Calculated properties

Compound  Space group  System  Functional  Bulk modulus [GPa]  expt.
MgSnN2  P3m1  on the lattice of MgGeN2  DFT-PBE  221  -
Al3P2As  P3m1  -  PET-MAD-S 1.6 (machine-learned potential)  75  -
SiSr2  Fm-3m, no. 225  on the lattice of Ca2Si  BLYP+D3(BJ)  64  -
GeMoSi3V  Amm2, no. 38  -  PET-OMat-S (machine-learned potential)  172  -
CoSi2Zr  Pmn21, no. 31  -  PET-OMat-S (machine-learned potential)  157  -
Re3Co5  Pmm2  -  MACE-MPA-0 (machine-learned potential)  258  -
3R-MoS2  R3m  -  DFT (LDA)  67  bulk modulus 49 GPa (3-layer polytype, powder, 300 K, synchrotron X-ray diffraction)
stannite Cu2GeS4Zn  I-42m, no. 121  -  CHGNet 0.3.0 (machine-learned potential)  68  -
rock-salt CTa  -  -  DFT (r2SCAN)  340  bulk modulus 330 GPa (298 K, isothermal)
LaLuO3  P3m1, no. 156  -  DFT-PBEsol  136  -
VMoSi4  Cmmm  -  PET-OMat-S (machine-learned potential)  184  -
wurtzite BeTe  -  -  PBE+D3(BJ)  62  BeTe (zinc blende (B3), F-43m): bulk modulus 66.8 GPa (powder, 300 K)
InN2Sc  Fd-3m, no. 227  -  DFT-PBEsol  196  -
Ga3InSe3Te  P3m1, no. 156  -  PET-OMAD-S+D3(BJ) (machine-learned potential)  36  -
Nb3S4  P63/m, no. 176  -  PET-MAD-S 1.6 (machine-learned potential)  85  -
Cd7S5Se2  R3m  -  PET-MAD-S 1.6+D3(BJ) (machine-learned potential)  59  -